First-principles data

RuTa (space group Pnma) / rev-vdW-DF2 / mean atomic volume: 15.9 A^3/atom [observed: RuTa (P4/mmm): volume = 15.96 Å³/atom (diffraction)]
AlIn4P4As (space group I-4m2) / GFN1-xTB (tight binding) / mean atomic volume: 25.6 A^3/atom
Ag2Au (space group C2/m), biaxially strained by -2.25% in the (001) plane / EAM (force field) / mean atomic volume: 16.7 A^3/atom
stannite HgCu2GeTe4 / DFT-PBEsol / mean atomic volume: 28.0 A^3/atom
HfLu2N3 (space group P-3m1) / hybrid DFT (HSE06) / mean atomic volume: 12.7 A^3/atom
SnAg2MgS4 (space group I-42m) / PET-OMAD-S (machine-learned potential) / mean atomic volume: 23.2 A^3/atom
HfSeTe (space group P3m1), biaxially strained by +3% in the (0001) plane / optB88-vdW / mean atomic volume: 29.8 A^3/atom
S (space group P3221) / PET-OMat-S+D3(BJ) (machine-learned potential) (remark: doubtful: it relaxed to a cell whose proportions differ from the given one's by over 8%) / mean atomic volume: 23.3 A^3/atom [observed: S (Fddd): volume = 25.76 Å³/atom (298 K, diffraction)]
MgHgTe2 (space group I-42d) / DFT-PBEsol / mean atomic volume: 33.9 A^3/atom
TiZr2C (space group P-6m2) / SevenNet-0 (machine-learned potential) / mean atomic volume: 17.6 A^3/atom
ordered Ge0.125Si0.875 (space group Cm) / LC-ωPBE / mean atomic volume: 19.8 A^3/atom
Al3NPAs (space group P3m1) / DFT-PBEsol / mean atomic volume: 17.6 A^3/atom
YTaN2 (space group R-3m) / PET-OMAD-S (machine-learned potential) / mean atomic volume: 11.9 A^3/atom
NiPtAg2O4 (space group P2/m), +1.5% uniaxial strain along [010] / hybrid DFT (HSE06) / mean atomic volume: 12.9 A^3/atom
BaCu2Si (space group R-3m) / DFT (LDA) / mean atomic volume: 20.0 A^3/atom
MgCd3Rh4Ge2 (space group Cm) / PET-OMat-S (machine-learned potential) / mean atomic volume: 18.1 A^3/atom
Sc2Ru3Pt (space group R-3m) / SevenNet-l3i5 (machine-learned potential) / mean atomic volume: 16.8 A^3/atom
Ca2LiSbO (space group P4/mmm) / PBEsol+D3 / mean atomic volume: 19.0 A^3/atom
CdSnSeTe (space group P63mc) / r2SCAN+rVV10 / mean atomic volume: 33.0 A^3/atom
GaHf4C2Se (space group P-6m2) / DFT-PBEsol / mean atomic volume: 15.7 A^3/atom
PdSbAs (space group Pmn21) / r2SCAN+SOC / mean atomic volume: 21.3 A^3/atom
BSi2P (space group I-42d), +2.4% uniaxial strain parallel to [100] / DFT-PBEsol / mean atomic volume: 15.3 A^3/atom
3R-NbSe2 / optB88-vdW / mean atomic volume: 23.0 A^3/atom [observed: volume = 21.62 Å³/atom (diffraction)]
ordered LiI0.5Br0.5 (space group I-42d) / r2SCAN+D3(BJ)-ATM / mean atomic volume: 28.1 A^3/atom